Ge3Si3C in Cm, uniaxial strain ∥ [001]: +1% by PBEsol => DOS within ~0.4 eV of E_F 0.080 states/eV per atom
zirconium titanium nitride ZrTiN2 in C2/m, C2/m-type ordering by PBEsol => DOS within ~0.4 eV of E_F 0.379 states/eV per atom
tantalum niobium phosphide TaNb2P3 in P2/m by PBE => DOS within ~0.4 eV of E_F 0.648 states/eV per atom
bismuth selenide Bi2Se in P-3m1, biaxially strained by +2.4% in the (10-10) plane by PBEsol => DOS within ~0.4 eV of E_F 0.421 states/eV per atom, elastic strain energy 6.393 meV/atom, direction-averaged in-plane stress σ_ip (positive for tension) 1.460 GPa
Mg2HgIn2Ga in Pm, on the lattice of Mg2HgIn2Pb by PBEsol => DOS within ~0.4 eV of E_F 0.435 states/eV per atom
Re2K3OBr10 in I4/mmm by PBEsol (remark: doubtful: the average over energy may be far from the value at the Fermi level itself, and can even change the other way) => DOS within ~0.4 eV of E_F 0.335 states/eV per atom, spin polarization near the Fermi level -38.62 %
TiCrCN in Cm, (001)-plane biaxial strain: +1.5%, cell clamped out of plane by LDA => DOS within ~0.4 eV of E_F 0.489 states/eV per atom, largest single-site spin moment (m_max) 1.397 μ_B
cobalt tungsten phosphide CoWP in Pnma, (001)-plane biaxial strain: +2.4%, cell clamped out of plane by PBE => DOS within ~0.4 eV of E_F 0.648 states/eV per atom, elastic strain energy 24.48 meV/atom, direction-averaged in-plane stress σ_ip (positive for tension) 12.68 GPa
iridium ruthenium nickel silicide IrRuNi6Si8 in Pm by PBEsol => DOS within ~0.4 eV of E_F 0.317 states/eV per atom
Ti-Nb-Co compound Ti3NbCo8 in P-4m2, uniaxial strain ∥ [110]: -2% by PBEsol => DOS within ~0.4 eV of E_F 1.412 states/eV per atom, elastic strain energy 4.164 meV/atom, uniaxial normal stress (compression negative) -5.449 GPa
lithium manganese oxide LiMn2O3 in C2/c by PBEsol (remark: not the ground state) => DOS within ~0.4 eV of E_F 0.356 states/eV per atom, spin polarization near the Fermi level -20.09 %, largest single-site spin moment (m_max) 3.632 μ_B
Co2AgPd in P2/m, spins alternating (100) planes by PBEsol => DOS within ~0.4 eV of E_F 1.409 states/eV per atom, largest single-site spin moment (m_max) 1.815 μ_B, energy difference ΔE relative to the calculation started from ferromagnetic (FM) order 59.76 meV per Co atom
Pd2TeSe in P-6m2, at 3 GPa by PBEsol => DOS within ~0.4 eV of E_F 0.702 states/eV per atom
thallium telluride Tl5Te3 in I4/mcm, biaxially strained by -2% in the (100) plane by PBEsol => DOS within ~0.4 eV of E_F 0.299 states/eV per atom, elastic strain energy 4.925 meV/atom, direction-averaged in-plane stress σ_ip (positive for tension) -1.318 GPa
lithium iron palladium oxide Li3Fe3PdO8 in R-3m by LDA => DOS within ~0.4 eV of E_F 0.652 states/eV per atom, spin polarization near the Fermi level -3.76 %, largest single-site spin moment (m_max) 3.719 μ_B
Pt3NbSSe7 in P3m1 by rev-vdW-DF2 => DOS within ~0.4 eV of E_F 0.347 states/eV per atom
lead germanide PbGe5 in C2/m by PBEsol => DOS within ~0.4 eV of E_F 0.207 states/eV per atom
PbSiCSn in P3m1, in the GeSiCSn lattice by rev-vdW-DF2 => DOS within ~0.4 eV of E_F 0.364 states/eV per atom
Ni-Cu-Sn compound Ni2CuSn in P3m1 by PBE => DOS within ~0.4 eV of E_F 0.594 states/eV per atom
tantalum titanium selenide TaTi3Se8 in P-3m1 by GFN1-xTB (tight binding) (remark: doubtful: it relaxed to a cell whose proportions differ from the given one's by over 8%) => DOS within ~0.4 eV of E_F 0.862 states/eV per atom
SnGeSi in Cm, (100)-plane biaxial strain: +2.4%, cell clamped out of plane by optB88-vdW => DOS within ~0.4 eV of E_F 0.129 states/eV per atom, elastic strain energy 11.11 meV/atom, direction-averaged in-plane stress σ_ip (positive for tension) 2.628 GPa
niobium iron germanide NbFe6Ge6 in P6/mmm by LDA (VWN) => DOS within ~0.4 eV of E_F 1.001 states/eV per atom, spin polarization near the Fermi level -43.12 %, largest single-site spin moment (m_max) 1.283 μ_B [measured: ordered moment = 2.05 μB (for Fe, 2 K, powder neutron diffraction)]
δ-MoN in P63mc by PBEsol (remark: doubtful: the average over energy may be far from the value at the Fermi level itself, and can even change the other way) => DOS within ~0.4 eV of E_F 0.400 states/eV per atom
titanium niobium nickel silicide Ti5Nb2NiSi8 in Pm, (001)-plane biaxial strain: +2%, cell clamped out of plane by optB86b-vdW => DOS within ~0.4 eV of E_F 0.513 states/eV per atom
HfTa4NbC6 in P3m1, -1.2% uniaxial strain along [11-20] by PBEsol => DOS within ~0.4 eV of E_F 0.299 states/eV per atom, elastic strain energy 2.646 meV/atom, uniaxial normal stress (compression negative) -6.230 GPa
Sn2Si6C7Ge in P3m1, biaxially strained by -2% in the (0001) plane by PBEsol => DOS within ~0.4 eV of E_F 0.162 states/eV per atom, elastic strain energy 3.504 meV/atom, direction-averaged in-plane stress σ_ip (positive for tension) 2.682 GPa
SnCSi2Te8 in P3m1 by LDA => DOS within ~0.4 eV of E_F 0.739 states/eV per atom
AlTi6SiC4 in P-6m2 by PBEsol => DOS within ~0.4 eV of E_F 0.309 states/eV per atom
MoTi3Si2C6 in C2, (001)-plane biaxial strain: +2%, cell clamped out of plane by r2SCAN => DOS within ~0.4 eV of E_F 0.457 states/eV per atom, elastic strain energy 12.24 meV/atom, direction-averaged in-plane stress σ_ip (positive for tension) 7.709 GPa
Co6ZrSi2Ge4 in P-6m2 by LDA => DOS within ~0.4 eV of E_F 0.671 states/eV per atom
Al3In3N4Sb2 in P3m1 by rSCAN => DOS within ~0.4 eV of E_F 0.193 states/eV per atom
LaYCuO4 in Aem2, +2.4% biaxial strain in the (010) plane by PBE => DOS within ~0.4 eV of E_F 0.152 states/eV per atom, elastic strain energy 9.746 meV/atom, direction-averaged in-plane stress σ_ip (positive for tension) 4.975 GPa